Calculated properties

SrPb4Se4S (Immm) | PBEsol | calculated minimum direct band gap 0.813 eV
Pb2Ga2O5 (Immm) | SOGGA (remark: doubtful) | reciprocal of the direction-averaged inverse hole effective mass 1.835 mₑ
TiTaNbN3 (P3m1) | PET-OMat-S (machine-learned potential) | atomic volume 10.5 Å³/atom
HfPd2In (P4/mmm) | LDA | atomic volume 17.2 Å³/atom
CsKI2O6 (Pm), +1.5% isotropic strain within the (001) plane | vdW-DF-cx | reciprocal of the direction-averaged inverse hole effective mass 1.211 mₑ
Pt2Sn (P63/mmc) | HSE06 | ΔEf -0.49 eV/atom
NaLaSn2O6 (P4/mmm) | r²SCAN | ΔEf -2.36 eV/atom
Cd4Hg4Se7Te (Pmm2) | r²SCAN | calculated bandgap energy 0.00 eV
C18H12N4 (P-1), at a pressure of 2 GPa | rVV10 | atomic volume 9.4 Å³/atom; vs expt.: C18H12N4 (P-1) at ambient pressure: volume = 11.19 Å³/atom (295 K, diffraction)
AuAl3In2Se8 (P-4), on the lattice of AgAl3In2Se8 | r²SCAN | calculated bandgap energy 0.82 eV
LaYMn4Si4 (Cmmm) | r²SCAN+rVV10 | ΔEf -0.61 eV/atom
nickeline (NiAs) (P63/mmc) | r²SCAN | mean density of states in a window of roughly ±0.2 eV centred on EF 0.494 states/eV per atom | average Fermi velocity 6.023 10⁵ m/s
Li4Zn3 (R-3m), started as C2/m | PBEsol | frequency of the lowest Γ-point optical mode (negative values denote imaginary frequencies) 97.74 cm⁻¹
In5AlN3Sb3 (Amm2) | r²SCAN | atomic volume 20.9 Å³/atom
monoclinic tetrathiafulvalene (C6H4S4), at a pressure of 2 GPa | DD-r²SCANH | calculated minimum direct band gap 2.613 eV
In2Ga3AlAs6 (C222) | HSE06 | longest Al bond length in the first coordination shell 2.466 Å
TaHf7 (I4/mmm) | OFR2 (remark: doubtful: the cells may differ in a second way, such as a distortion that only some of them made, so their differences needn't come from the stated change) | mean density of states in a window of roughly ±0.2 eV centred on EF 1.527 states/eV per atom
8H-ZnS | HSE06 | atomic volume 19.9 Å³/atom; vs expt.: volume = 19.71 Å³/atom (8-layer polytype, diffraction)
C4H6N2S2Pb (Pmmn) | rVV10 | ΔEf 0.01 eV/atom
FeGaO4 (I41md), +1.6% isotropic strain within the (001) plane | HSE12s | total magnetic moment per atom 0.00 μB/atom
ThBi (R-3m) | PBEsol | frequency of the lowest Γ-point optical mode (negative values denote imaginary frequencies) 50.23 cm⁻¹
C40 TaSi2 (P6422), -0.75% isotropic strain within the (0001) plane | v2-sregTM | mean density of states in a window of roughly ±0.2 eV centred on EF 0.360 states/eV per atom
Sb8SeS5 (C2/m) | mBEEF (remark: doubtful: it includes the strain energy of another functional's geometry) | ΔEf -0.07 eV/atom
U2CoC2 (I4/mmm) | PBEsol (remark: doubtful) | stiffness matrix element C33 339.4 GPa
Ti6TeS (Amm2), 0% unlike-species pairs, Amm2 ordering | PBEsol | atomic volume 16.3 Å³/atom
Ta3W2Mo (Cmmm), +1% (100) biaxial strain, out-of-plane dimension fixed | PBEsol (remark: doubtful) | elastic strain energy 5.563 meV atom⁻¹
CsCdGaP2 (C2/m) | HSE06 | calculated minimum direct band gap 1.147 eV
CdHgZn2Te4 (Pm) | TASK | reciprocal of the direction-averaged inverse hole effective mass 0.259 mₑ
Ba2Pd4AuSb3 (P-4m2) | AM05 | atomic volume 23.1 Å³/atom
Ba4SbI5 (Immm), fixed Ba4AsI5 cell | HSE06 | calculated bandgap energy 1.88 eV
Pd8CuAgIn6 (I4/mmm) | SOGGA | mean density of states in a window of roughly ±0.4 eV centred on EF 0.361 states/eV per atom
Ti5Mo4Cu (P4/mmm) | EAM (force field) | stiffness matrix element C44 92.02 GPa | polycrystalline Poisson's ratio ν (Hill average) 0.296